Within r2SCAN meta-GGA, Ge₂SiC (P-4m2) (uniaxially strained by +2.25% along [110]) is found to have an average volume per atom of 16.6 Å3/atom.
CuIr₃ (Pmmm) was studied in DFT (PBEsol), where its average volume per atom equals 13.5 Å3/atom.
Sc₆O (P-31m) (under 2 GPa) was studied in DFT (PBEsol) (remark: without LO-TO splitting), where its highest phonon wavenumber at q = 0 (without LO–TO splitting) equals 393 1/cm.
RbScTe2 (R-3m) (-0.5% uniaxial strain along [1-100]) was studied in DFT-LDA, where its theoretical min. direct gap equals 1.121 eV.
PbAgF₆ (P-1) (using the AgSnF₆ cell parameters) was studied in MACE-MPA-0 (machine-learned potential), where its lowest optical phonon frequency at Γ (imaginary shown as negative) equals 86.44 1/cm.
VHfF₆ (Fm-3m) was studied in DFT (PBEsol), where its E_form equals -3.26 eV atom⁻¹.
Within DFT-LDA, Cd5SSeTe3 (R3m) (-1.6% uniaxial strain along [0001]) is found to have an average volume per atom of 30.2 Å3/atom.
Within DFT (PBEsol), anti-K2NiF4-type Bi₂Ca₄O is found to have an E_form of -1.58 eV atom⁻¹.
SrSbBiO₆ (P312) was studied in HSE06+BSE, where its binding energy of the first direct exciton equals 0.918 eV and its spectral position of the lowest-energy bright exciton equals 2.865 eV.
In the lab, Ni (fcc, Fm-3m) shows a saturation moment per atom of 0.6 μB. hcp Ni (P6₃/mmc) was studied in vdW-DF-C09, where its magnetic moment per atom equals 0.64 μB per atom.
In experiments on Ti0.5Nb0.5N (alloy, Fm-3m), the plasma energy is 8.57 eV (film, ellipsometry). Within r2SCAN meta-GGA, TiNbN2 (Pmm2) is found to have a mean density of states in a window of roughly ±0.2 eV centred on E_F of 0.587 states/eV per atom, an average Fermi velocity of 2.868 10⁵ m/s, a Drude ħω_p (rms average over x, y and z) of 3.853 eV and a ρ × λ (directional average) of 11.29 10⁻¹⁶ Ω m².
PdNa₂F₃Br (Amm2) was studied in PBEsol+DMFT, where its largest lasting magnetic moment of any d shell in the paramagnetic regime equals 0.025 μ_B and its instantaneous d-shell moment (maximum over sites) equals 0.803 μ_B.